Crystal; Space group; Functional; Result; measured
KTcO(AsO4); P-1; r2SCAN meta-GGA; "maximum local moment m_max 1.41 μ_B; μ_0M_s 0.00 T"; -
MnInO3; R3; r²SCAN+U; ΔHf -1.93 eV atom⁻¹; -
Sr2CrSbO6; C2/m; r2SCAN meta-GGA; magnetization M 0.00 μB/atom; -
cubic Cs2NaCeI6; Fm-3m; r²SCAN+U; V/N 48.5 Å³ per atom; -
monoclinic ICl; P21/c; r²SCAN+D4; V/N 34.9 Å³ per atom; volume 35.72 Å³/atom (diffraction)
tetragonal BaMn2Sb2; I4/mmm; r²SCAN+rVV10; "maximum local moment m_max 4.12 μ_B; μ_0M_s 0.00 T; energy of the lowest non-ferromagnetic order relative to the ferromagnetic state -312 meV per magnetic atom"; ordered moment 3.83 μB (tetragonal ThCr2Si2-type, single crystal, for Mn, 6 K, single-crystal neutron diffraction)
hexagonal PbTaO4; P63/mmc; r²SCAN+rVV10; magnetization M 0.00 μB/atom; -
TiFeCoGe; P4/nmm; r2SCAN meta-GGA; theoretical bandgap energy 0.00 eV; -
GdGaF6; R-3; r2SCAN meta-GGA; "density ρ 4.70 g cm⁻³; formation energy ΔEcp relative to the most competing phases 56 meV per atom; cohesive energy 5.12 eV atom⁻¹"; -
quaternary Heusler TiFeCoSb; -; r2SCAN meta-GGA; "density ρ 8.55 g cm⁻³; formation energy ΔEcp relative to the most competing phases 245 meV per atom; cohesive energy 4.40 eV atom⁻¹; N(EF) 0.21 per eV per atom"; -
triclinic Si7O5(BO3)6; P1; r2SCAN meta-GGA; "density ρ 1.77 g cm⁻³; formation energy ΔEcp relative to the most competing phases 32 meV per atom; cohesive energy 6.54 eV atom⁻¹"; -
Cs5I4Cl; P4/mmm; r²SCAN+rVV10; "density ρ 4.55 g cm⁻³; formation energy ΔEcp relative to the most competing phases 15 meV per atom; cohesive energy 3.00 eV atom⁻¹"; -
triclinic RbAg2NbS4; P-1; r2SCAN meta-GGA; ΔHf -0.87 eV atom⁻¹; -
monoclinic HfTiN2Cl2; P21/m; r²SCAN+rVV10; "density ρ 5.01 g cm⁻³; formation energy ΔEcp relative to the most competing phases 34 meV per atom; cohesive energy 5.97 eV atom⁻¹"; -
trigonal ZrSnCl6; P-31c; r2SCAN meta-GGA; ΔHf -1.75 eV atom⁻¹; -
monoclinic HgAuSF; C2/c; r²SCAN+D4; magnetization M 0.00 μB/atom; -